1. NaNS2 (Imm2): MACE-MPA-0 (machine-learned potential) (remark: doubtful: it relaxed to a cell whose proportions differ from the given one's by over 8%) V/N 23.0 Å³ per atom
2. WNbO4 (P21/c, #14), at 4 GPa: PET-OMat-S (machine-learned potential) V/N 11.3 Å³ per atom
3. SMoO6 (P4212): GGA-PBE calculated electronic band gap 0.32 eV
4. SnSe2 (P42/mnm, #136): PBE+D3 calculated electronic band gap 0.00 eV [experiment: SnSe2 (phase not stated): band gap 1.0 eV (indirect, bulk)]
5. GeSb2SeTe3 (R3m): rev-vdW-DF2 unit-cell edge length a 4.218 Å, cell length c 40.74 Å, D_calc 6.172 g/cm^3, average nearest-neighbor distance ⟨dNN⟩ 2.955 Å
6. CoNi3O4 (Cmmm): rigid-ion Morse (force field) V/N 9.3 Å³ per atom
7. Hf6S10TeSe, 2D form, +3% biaxial strain in its plane: GLLB-SC calculated min. direct gap 1.994 eV
8. VZr2Sc (Pmm2, #25): GGA-PBE V/N 21.2 Å³ per atom
9. MoZrO5 (I4mm, #107): DFT-LDA (remark: doubtful) electron effective mass 0.39 m₀
10. WSTe (Pm, #6), -2% uniaxial strain along [010]: r2SCAN+D3(BJ) electronic DOS in a window of about ±0.4 eV centered on the Fermi energy 0.248 states/eV per atom, elastic strain energy 4.343 meV atom⁻¹, applied uniaxial stress (σ > 0 for tension) -3.065 GPa
11. SrAlGa (P-6m2): PET-OMat-S (machine-learned potential) (remark: without LO-TO splitting) top zone-centre optical mode 285 1/cm
12. Al2Ni2Co (I4/mmm, #139): GGA-PBE formation enthalpy -0.51 eV per atom
13. WHfN2 (P-3m1, #164): PET-OMAD-S (machine-learned potential) V/N 10.7 Å³ per atom
14. InGaSSe (P3m1): optB88-vdW (remark: doubtful: it includes the strain energy of another functional's geometry) formation enthalpy -0.60 eV per atom
15. In2BrI (Cm, #8), +2% biaxial strain in the (001) plane: LAK (remark: doubtful: the k-points may have missed a band edge, or a crossing of bands) calculated min. direct gap 1.091 eV
16. TaGaSi (P3212): PET-OMat-S (machine-learned potential) (remark: without LO-TO splitting) top zone-centre optical mode 336 1/cm
17. V2WNbSe8 (Imm2, #44): GGA-PBEsol D_calc 6.683 g/cm^3, average nearest-neighbor distance ⟨dNN⟩ 2.431 Å, unit-cell edge length a 8.579 Å, unit-cell edge length b 8.594 Å, cell length c 6.810 Å, average distance from the Se site to its 3 nearest neighbors 2.487 Å
18. V2Ti4HfN7 (R3m, #160), -0.75% biaxial strain in the (0001) plane: GGA-PBEsol ε⊥ (normal to the (0001) plane) 0.625 %
19. ZrHfS4 (P-3m1, #164): GW (G0W0@PBE) calculated electronic band gap 1.54 eV
20. NiPtFeMn (Pmmm, #47), +0.8% biaxial strain in the (010) plane: GGA-PBEsol net magnetization 1.79 μB per atom
21. InB2N3 (C2/m, #12): PET-OMat-S (machine-learned potential) (remark: doubtful: it relaxed to a cell whose proportions differ from the given one's by over 8%) V/N 13.5 Å³ per atom
22. SbPO5 (C2/c): DFT-LDA mh* (harmonic average over directions) 2.618 m₀
23. Al4Ba (I4/mmm, #139): PBE+D3(BJ) electronic DOS in a window of about ±0.2 eV centered on the Fermi energy 0.254 states/eV per atom
24. L21 AlPd2Mn: GGA-PBEsol lowest optical-branch frequency at the BZ center (negative for an imaginary mode) 129.0 1/cm
25. SiGe3 (P-4m2), +3.6% biaxial strain in the (001) plane, other dimensions held: GGA-PBEsol elastic strain energy 29.19 meV atom⁻¹, average in-plane normal stress (+ tensile, − compressive) 5.248 GPa
26. L12 InAg3, -0.8% biaxial strain in the (111) plane: PBE+D3(BJ) ⟨vF⟩ 12.13 10⁵ m/s, average in-plane normal stress (+ tensile, − compressive) -0.804 GPa
27. alpha-W: GFN1-xTB (tight binding) V/N 17.1 Å³ per atom [experiment: volume 15.85 Å³/atom (diffraction)]
28. RuMgO3 (R-3, #148): PET-OMat-S (machine-learned potential) bulk modulus K 148 GPa
29. ZrTi3Si3Ge (Pm), +3.6% biaxial strain in the (001) plane: r2SCAN meta-GGA V/N 16.5 Å³ per atom
30. InTlP2 (R3m, #160): MACE-MPA-0 (machine-learned potential) formation enthalpy -0.02 eV per atom
31. Na6CS (Pmmm, #47), at 1.5 GPa: GGA-PBEsol distance from Na to its farthest first-shell neighbor 3.077 Å, (V − V0)/V0 -6.293 %
32. WMoS3Se (P3m1, #156): PBE+D3(BJ) V/N 17.9 Å³ per atom